Calculated properties

crystal, symmetry, system, functional, result, experiment
Cu4As, I4/m, -2.4% uniaxial strain along [110], r2SCAN+D3(BJ), density of states within about 0.2 eV of the Fermi energy 0.276 states/eV per atom; total energy per atom referenced to zero strain 2.175 meV/atom; applied uniaxial stress (σ > 0 for tension) -2.223 GPa, -
half-Heusler ScPtSn, -, -, r2SCAN+SOC, density of states within about 0.2 eV of the Fermi energy 0.797 states/eV per atom; ⟨v_F⟩ 3.626 10⁵ m/s, -
TiNbGaAl, Pmmm, under biaxial strain of -1% in the (100) plane, vdW-DF3-opt2, density of states within about 0.2 eV of the Fermi energy 0.568 states/eV per atom; ⟨v_F⟩ 4.695 10⁵ m/s; total energy per atom referenced to zero strain 1.174 meV/atom; avg. in-plane stress (+ = tension) -1.079 GPa, -
MgZr3N, Pm-3m, cell parameters taken from MgTi3N, vdW-DF, density of states within about 0.2 eV of the Fermi energy 0.378 states/eV per atom, -
TiRh5, Cmmm, [001] axis strained uniaxially by -1%, PBEsol, density of states within about 0.2 eV of the Fermi energy 1.069 states/eV per atom; total energy per atom referenced to zero strain 1.205 meV/atom; applied uniaxial stress (σ > 0 for tension) -2.817 GPa, -
Ta2Si, I4/mcm, +2.4% uniaxial strain along [100], rSCAN, density of states within about 0.2 eV of the Fermi energy 0.502 states/eV per atom; total energy per atom referenced to zero strain 6.687 meV/atom; applied uniaxial stress (σ > 0 for tension) 5.694 GPa, -
CuPd5As, P4/mmm, -, LDA+SOC, density of states within about 0.2 eV of the Fermi energy 0.583 states/eV per atom, -
ScAuCu, Cmcm, cell parameters taken from ScNiCu, HSE06, density of states within about 0.2 eV of the Fermi energy 0.351 states/eV per atom, -
CaPdRuSi2, I-4m2, -, PBEsol, density of states within about 0.2 eV of the Fermi energy 0.346 states/eV per atom; G_Hill 78.18 GPa; Hill Young's modulus E_H 195.5 GPa; C11 232.0 GPa; C12 101.7 GPa; C13 77.02 GPa, -
CoSi, C2/m, -, LAK, density of states within about 0.2 eV of the Fermi energy 0.381 states/eV per atom; ⟨v_F⟩ 2.291 10⁵ m/s, -
SrPtZn, P4/nmm, -, rMS-RPBEl, density of states within about 0.2 eV of the Fermi energy 0.344 states/eV per atom, -
Ru2Co2PtNi, P4/mmm, -, LDA, density of states within about 0.2 eV of the Fermi energy 1.766 states/eV per atom; spin polarization P close to the Fermi level -34.42 %; maximum local spin moment 1.384 μB, -
WMo3N4, P-3m1, -, HSE06, density of states within about 0.2 eV of the Fermi energy 0.270 states/eV per atom; G_Hill 249.6 GPa; Hill Young's modulus E_H 621.3 GPa; C11 698.9 GPa; C12 248.7 GPa; C13 229.4 GPa, -
WCrSi2C4, P3m1, -, OFR2, density of states within about 0.2 eV of the Fermi energy 0.312 states/eV per atom; spin polarization P close to the Fermi level 29.10 %; maximum local spin moment 2.130 μB, -
HfAgSi, P-6m2, -, PBEsol+SOC, density of states within about 0.2 eV of the Fermi energy 0.504 states/eV per atom; ⟨v_F⟩ 2.925 10⁵ m/s, -
Nb5Mo3, P4/mmm, at p = 3 GPa, PBEsol, density of states within about 0.2 eV of the Fermi energy 0.708 states/eV per atom, -
Rb3O4F, I4/mmm, -, HSEsol, density of states within about 0.2 eV of the Fermi energy 0.943 states/eV per atom, -
Mo4Pt3Cu, Cmm2, cell parameters taken from Mo4Pt3Ag, PBEsol, density of states within about 0.2 eV of the Fermi energy 0.666 states/eV per atom, -
Zr6Si2P, P-62m, -, PBEsol, density of states within about 0.2 eV of the Fermi energy 0.329 states/eV per atom; G_Hill 81.43 GPa; Hill Young's modulus E_H 205.1 GPa; C11 250.9 GPa; C12 87.19 GPa; C13 97.92 GPa, -
Zr2N2Te, P63/mmc, under biaxial strain of +1% in the (0001) plane, MS-PBEl, density of states within about 0.2 eV of the Fermi energy 0.092 states/eV per atom; total energy per atom referenced to zero strain 2.479 meV/atom; avg. in-plane stress (+ = tension) 2.622 GPa, -
full-Heusler MnFe2Si, -, -, r2SCAN, density of states within about 0.2 eV of the Fermi energy 0.912 states/eV per atom; ⟨v_F⟩ 1.554 10⁵ m/s; spin polarization P close to the Fermi level 99.43 %; maximum local spin moment 2.843 μB, -
hcp indium metal, P63/mmc, -, r2SCAN, "density of states within about 0.2 eV of the Fermi energy 0.463 states/eV per atom; ⟨v_F⟩ 14.00 10⁵ m/s; orientationally averaged unscreened plasma frequency 10.23 eV; in-plane Drude plasma frequency 9.811 eV; free-carrier plasma energy in the c direction 11.03 eV; bulk resistivity × MFP, directional mean 7.391 10⁻¹⁶ Ω m²", In (I4/mmm): plasma energy = 10.9 eV (unrestricted Drude plus two-Lorentz fit)
MnCo2Sn3, Cmmm, +2% biaxial strain in the (100) plane, PBEsol, density of states within about 0.2 eV of the Fermi energy 0.627 states/eV per atom; spin polarization P close to the Fermi level -26.19 %; maximum local spin moment 2.600 μB; total energy per atom referenced to zero strain 10.04 meV/atom; avg. in-plane stress (+ = tension) 4.777 GPa, -
SrAg2PbS4, I-42m, [100] axis strained uniaxially by +0.75%, r2SCAN+SOC, density of states within about 0.2 eV of the Fermi energy 0.557 states/eV per atom, -
tantalum(III) nitride, P-62m, at p = 2 GPa, vdW-DF3-opt2, density of states within about 0.2 eV of the Fermi energy 0.098 states/eV per atom, -
ZrTiAs2, P63mc, -, TM, density of states within about 0.2 eV of the Fermi energy 0.390 states/eV per atom, -
AlRuAs, P4/nmm, -, PBEsol, density of states within about 0.2 eV of the Fermi energy 0.284 states/eV per atom; G_Hill 67.68 GPa; Hill Young's modulus E_H 176.1 GPa; C11 241.9 GPa; C12 110.6 GPa; C13 78.74 GPa, -
Heusler Co2MnGa, Fm-3m, [111] axis strained uniaxially by +1.5%, WC, density of states within about 0.2 eV of the Fermi energy 0.592 states/eV per atom; ⟨v_F⟩ 1.885 10⁵ m/s; spin polarization P close to the Fermi level 71.67 %; maximum local spin moment 2.652 μB, "unstrained Co2MnGa (L21, Fm-3m): ordered moment = 3 μB (for Mn)"
ReAg8, I4/mmm, cell parameters taken from RePt8, PBEsol, density of states within about 0.2 eV of the Fermi energy 0.606 states/eV per atom; spin polarization P close to the Fermi level -8.90 %; maximum local spin moment 0.982 μB, -
Hf2NbSe2Te4, P3m1, -, rVV10, density of states within about 0.2 eV of the Fermi energy 0.427 states/eV per atom; G_Hill 22.26 GPa; Hill Young's modulus E_H 54.68 GPa; C11 91.91 GPa; C12 19.68 GPa; C13 13.09 GPa, -
Zr2GaN, R3m, -, HSE06, density of states within about 0.2 eV of the Fermi energy 0.322 states/eV per atom; ⟨v_F⟩ 5.339 10⁵ m/s, -
ZrNbAs, I4/mmm, "(001) plane strained biaxially by +1.6%, remaining dimensions unchanged", HSE06, density of states within about 0.2 eV of the Fermi energy 0.454 states/eV per atom; total energy per atom referenced to zero strain 11.14 meV/atom; avg. in-plane stress (+ = tension) 5.735 GPa, -